Calculated properties

Calculations on In on the Ge site (In_Ge) in Ge₂Hf₂Pd in P4/mbm (1 out of 12) with r2SCAN+D3(BJ) yield a substitution energy E_sub of 1.50 eV.

With HSE, we obtain for a (1 0 1)-oriented surface of CuMg₄Ni in P4/mcc (6.0 Å thick film) a work function Φ of 3.72 eV.

With r2SCAN+D3(BJ), we obtain for ikunolite (Bi₄S₃) a lattice parameter a of 4.157 angstrom and a cell parameter along the c axis of 40.04 angstrom. Experiment gives it a = 4.15, c = 39.19 Å (ikunolite, natural mineral, about 8% of S replaced by Se).

Calculations on A15 tungsten with GGA-PBEsol yield a volume of 16.0 Å3/atom. Experimentally, it has a volume of 16.42 Å³/atom (diffraction).

With SOGGA, we obtain for CaPdSn₂ in Cmcm (remark: doubtful: it includes the strain energy of another functional's geometry) a formation energy of -0.74 eV atom⁻¹.

With DFT-LDA, we obtain for a neutral Si vacancy (site 2 of 5) in GeSi8C3 in Pmm2 (48-atom cell) a density of states within about 0.4 eV of the Fermi energy of 0.176 states/eV per atom.

Calculations on a neutral vacant F site (Va_F) in BaCu₂F₂S₂Sr in P4mm (calculated in a cell of 32 atoms) with OFR2 (remark: doubtful) yield a total magnetic moment per cell of 0.998 μ_B.

Calculations on a neutral vacant Au site (Va_Au) (11-fold site) in Ag₇Au₄ in P-6m2 (calculated in a cell of 33 atoms) with r2SCAN+SOC yield a density of states within about 0.4 eV of the Fermi energy of 0.254 states/eV per atom.

Calculations on O₇Sc₂Zr₂ in C2/m with MACE-MPA-0 (machine-learned potential) yield a formation energy of -3.48 eV atom⁻¹.

With r²SCAN, we obtain for a (0 1 0)-oriented surface of AgInTe₂ (silver indium telluride) in Pna2₁ (13.6 Å thick film) an electron affinity (EA) of 4.09 eV.

Calculations on Ga on the Ge site (Ga_Ge) (9-fold site) in ordered Ta₅Ge₂.₅Si₀.₅ in I422 (with 20% gallium) with r2SCAN+rVV10 yield a density of states within about 0.4 eV of the Fermi energy of 0.281 states/eV per atom.

With r²SCAN, we obtain for Nb₂NiS₄ in P-1 a density of states within about 0.4 eV of the Fermi energy of 0.643 states/eV per atom.